At the r2SCAN+rVV10 level, Bi2CuInO6 (P2/m) shows a calculated least direct gap of 0.64 eV. According to DFT-HSE06, KAlSiSe4 (I222) has a calculated least direct gap of 3.36 eV. According to r2SCAN+U, LiMgCrVO4 (P2/m) has a calculated least direct gap of 1.74 eV. According to r2SCAN+rVV10, Hf2WO7 (P1) has a calculated least direct gap of 2.08 eV. At the DFT-HSE06 level, CaSc2O4 (Pmmn) shows a calculated least direct gap of 5.34 eV. At the DFT-r2SCAN level, LiAg2VO4 (P21/c) shows a calculated least direct gap of 1.75 eV. At the DFT-HSE06 level, NiWN2 (P63/mmc) shows a calculated least direct gap of 0.25 eV. In the lab, CsGe (cubic, P-43n) shows a density of 4.28 g/cm³. According to HSEsol, CsGe (I41/acd) has a calculated least direct gap of 1.40 eV, a calculated band gap with spin-orbit coupling of 1.40 eV, a density of 4.58 g/cm³ and an energy above competing phases of 12 meV/atom. According to DFT-HSE06, Ba3Sc4O9 (R-3) has a calculated least direct gap of 5.37 eV, a density of 5.33 g/cm³ and an energy above competing phases of -10 meV/atom. At the r2SCAN+rVV10 level, Ga(CO3)F (I4/m) shows a calculated least direct gap of 5.71 eV. At the DFT-HSE06 level, Ba2Co2O5 (I41/amd) shows a calculated least direct gap of 3.19 eV. At the DFT-HSE06 level, BiCuO2 (R-3m) shows a calculated least direct gap of 2.97 eV. At the DFT-HSE06 level, KMnP (P63/mmc) shows a calculated least direct gap of 1.65 eV. According to DFT-r2SCAN, CuHfMoS4 (Imma) has a calculated least direct gap of 0.63 eV. When La2MoO6 (I-42m) is measured, the band gap is 3.65 eV (powder, absorption edge from reflection spectrum). At the DFT-HSE06 level, La2MoO6 (R-3) shows a calculated least direct gap of 4.06 eV and a calculated band gap with spin-orbit coupling of 3.86 eV. At the DFT-HSE06 level, CrTiO4 (Cc) shows a calculated least direct gap of 1.82 eV, a density of 4.68 g/cm³ and an energy above competing phases of 97 meV/atom. At the DFT-HSE06 level, Ba3SrCa4Si4 (Pm) shows a calculated least direct gap of 0.69 eV. At the DFT-HSE06 level, Al4Si4C7 (R-3m) shows a calculated least direct gap of 2.38 eV. According to DFT-HSE06, RuV2O5 (P21/c) has a calculated least direct gap of 1.31 eV and a density of 5.83 g/cm³. According to r2SCAN+rVV10, MgAlPO (P2) has a calculated least direct gap of 1.57 eV. At the r2SCAN+rVV10 level, MnFeSe2I (P21/c) shows a calculated least direct gap of 0.79 eV. At the r2SCAN+rVV10 level, Al3SbO6 (P-31m) shows a calculated least direct gap of 3.05 eV. At the DFT-r2SCAN level, BaCr2SnS5 (P-1) shows a calculated least direct gap of 1.79 eV. According to r2SCANh, W2O5I2 (C2/c) has a calculated least direct gap of 1.09 eV, a calculated band gap with spin-orbit coupling of 0.83 eV and an energy above competing phases of 14 meV/atom. According to DFT-HSE06, Ag4(SeO3)Se (P213) has a calculated least direct gap of 1.31 eV, a density of 6.40 g/cm³ and an energy above competing phases of 12 meV/atom. According to r2SCAN+U, Y2Cu2O5 (Pbam) has a calculated least direct gap of 1.82 eV. According to DFT-r2SCAN, GeSi2N4 (I-42d) has a calculated least direct gap of 4.05 eV. At the DFT-HSE06 level, Zn3TeS2 (Cc) shows a calculated least direct gap of 2.58 eV. At the r2SCAN+rVV10 level, Y2Te2S (Pnma) shows a calculated least direct gap of 1.20 eV. According to DFT-r2SCAN, YMgScZrO6 (R3) has a calculated least direct gap of 5.11 eV. At the DFT-HSE06 level, olivine-type Mg2GeS4 shows a calculated least direct gap of 3.61 eV. At the r2SCAN+rVV10 level, InSbSiSe5 (Pc) shows a calculated least direct gap of 1.00 eV.